Simulation summary

## zinc-blende CdTe (F-43m), +1.6% uniaxial strain along [110]
GGA-PBEsol results
volume: 34.4 Å³ per atom
experimental value: unstrained CdTe (F-43m): volume 34.01 Å³/atom (diffraction)